Computed values

r2SCAN run on CdMg3ZnS2Te3 (Cm) finished: direction-averaged optical dielectric constant = 5.418, static refractive index n(0) averaged over directions = 2.328
DD-r²SCANH run on HfSeH2 (R3m), -2.25% isotropic strain within the (0001) plane finished: calculated Eg (direct) = 1.279 eV
B3LYP run on CdZn3S4 (Amm2), +0.8% biaxial strain in the (001) plane finished: calculated Eg (direct) = 3.107 eV [expt.: Cd0.25Zn0.75S (alloy, P63mc): band gap = 3.2 eV (film, optical absorption)]
PBEsol run on Cs3K3Br2ClI3 (Cm) (remark: doubtful) finished: hole effective mass (harmonic mean over directions) = 1.458 m_0
r2SCAN run on InB4N5 (Imm2) finished: hole effective mass (harmonic mean over directions) = 1.029 m_0, VRH shear modulus G = 216.0 GPa, polycrystalline Young's modulus (Hill) = 524.5 GPa, Hill-averaged Poisson ratio = 0.214, aggregate compressional wave velocity VP = 10.75 km s⁻¹
HSE06+D3 run on seleninyl difluoride (P21/m), at p = 4 GPa finished: lowest zone-center optical phonon frequency (negative if imaginary) = 80.77 cm-1
PBEsol run on yttrium oxyselenide (P-3m1) finished: atomic volume = 16.9 Å³ per atom
PBEsol run on Cd2HgMgS4 (R3m) finished: calculated density = 4.934 g/cm^3, mean NN distance = 2.496 Å, a-axis lattice constant = 4.105 Å, lattice parameter c = 39.99 Å, ⟨d⟩ from the Mg site to its 4 NNs = 2.468 Å
r2SCAN run on Ba2ScO3F (P4/nmm) finished: me* = 0.63 m_0
HSE06 run on Zr2RuCo3 (R-3m) (remark: doubtful: the cells may be in different spin or electronic states, so their differences needn't come from the stated change) finished: atomic volume = 14.0 Å³ per atom
LDA run on KAlC2O6 (R-3) finished: me* = 1.46 m_0
GFN1-xTB (tight binding) run on B2NP (P-4m2), at p = 4 GPa finished: atomic volume = 8.6 Å³ per atom
PBEsol run on Mo3ZrSe8 (P-3m1) finished: calculated bandgap = 0.00 eV
PBEsol run on Cs2KMoBrF5 (I4mm) finished: atomic volume = 23.3 Å³ per atom
AK13 run on ZrGeO4 (I-4m2) finished: direction-averaged optical dielectric constant = 3.974, static refractive index n(0) averaged over directions = 1.994, refractive index difference ne − no = 0.024
r2SCAN run on SrPbO3 (R-3), on the lattice of BaPbO3 finished: εs = 15.9